Calculated properties

1. Pt₄Pb (I4/m): DFT-LDA volume 16.3 Å³/atom
2. ordered AlP₀.₆As₀.₄ (R3m), +2.4% biaxial strain in the (0001) plane, other dimensions held: SCAN0 calculated smallest direct gap 3.774 eV
3. ordered Ba₀.₅Sr₀.₅Te (P4/mmm): PET-OMAD-S (machine-learned potential) volume 39.2 Å³/atom
4. Ti4ZrMo3C4 (R3m): HSE06 hybrid DFT calculated band gap 0.00 eV
5. Sc3Ru2Zn (P4/mmm): r2SCAN+D3(BJ) calculated band gap 0.00 eV
6. ordered SnSe₁.₅Te₀.₅ (P3m1): rVV10 (remark: without LO-TO splitting) highest zone-center phonon frequency 213 cm-1
7. RbFeF₆ (R-3m): B3LYP bulk modulus 13 GPa
8. Ca₂ZnTe₃ (P6₃22): HSE12 volume 29.9 Å³/atom
9. Na₃InP₂O₈ (C2/m): SevenNet-0+D3(BJ) (machine-learned potential) lowest optical phonon at the zone centre (negative if imaginary) 42.00 cm⁻¹
10. RbKAuAs (P21/m), -2.25% biaxial strain in the (010) plane: optB88-vdW energy relative to the unstrained cell 4.787 meV/atom, mean in-plane stress, positive in tension -1.113 GPa
11. ordered Ta₀.₇₅Nb₀.₂₅CoGe (P-43m), +1% uniaxial strain along [110], other dimensions held: HSE12 calculated band gap 1.92 eV
12. WCo3Si4 (R3): r2SCAN meta-GGA density 8.303 g/cm³, mean distance to the nearest neighbour 2.309 Å, lattice constant a 6.398 Å, lattice constant c 8.005 Å, mean distance from the W site to its 13 nearest neighbours 2.635 Å
13. GaAlS₂Se (Cm), -1.2% uniaxial strain along [010]: GW (G0W0 from HSE06) calculated smallest direct gap 3.613 eV
14. MgZn₂O₃ (I4/mmm), -0.8% biaxial strain in the (001) plane: DFT-LDA calculated smallest direct gap 2.762 eV; vs measured: MgZn2O3 (alloy, P63mc): band gap 3.99 eV (film, optical transmission)
15. MgMn₃Se₃Te (P3m1): GGA-PBEsol (remark: not the ground state) formation energy -0.34 eV/atom
16. ordered Na₀.₅Li₀.₅AuF₄ (C2/m), +2.4% biaxial strain in the (001) plane: HSE06 hybrid DFT calculated band gap 4.56 eV
17. Hf2AlGe2 (C2/m): HSE06 hybrid DFT density of states within about 0.4 eV of the Fermi level 0.327 states/eV per atom, highest zone-centre vibration of the computed cell 374.5 cm⁻¹
18. LaRu₂Ge₂ (I4/mmm), on the lattice of LaCo2Ge2: r2SCAN+SOC density of states within about 0.2 eV of the Fermi level 0.549 states/eV per atom
19. CsCP (R3m): PET-OMat-S (machine-learned potential) shear modulus (Hill average) 2.50 GPa, Young's modulus (Hill average) 6.65 GPa, highest zone-centre vibration of the computed cell 1188 cm⁻¹, Poisson's ratio (Hill average) 0.332, longitudinal speed of sound in a polycrystal 2.086 km/s, transverse speed of sound in a polycrystal 1.046 km/s
20. ordered AlP₀.₅As₀.₃₇₅Sb₀.₁₂₅ (P3m1): r2SCAN meta-GGA density 3.177 g/cm³, mean distance to the nearest neighbour 2.414 Å, lattice constant a 3.976 Å, lattice constant c 26.20 Å, mean distance from the Al site to its 4 nearest neighbours 2.444 Å
21. MgYScHfO₆ (R3): DFT-LDA (remark: doubtful: it includes the strain energy of another functional's geometry) formation energy -3.71 eV/atom
22. Hf₆NbCr₂In₃ (Cmmm): r2SCAN meta-GGA volume 19.6 Å³/atom
23. Be₃Cd₂Zn₂Se₇ (R3m): GGA-PBEsol elastic Debye temperature 279.9 K
24. SrNiSi₂ (C2/m): GGA-PBEsol volume 18.5 Å³/atom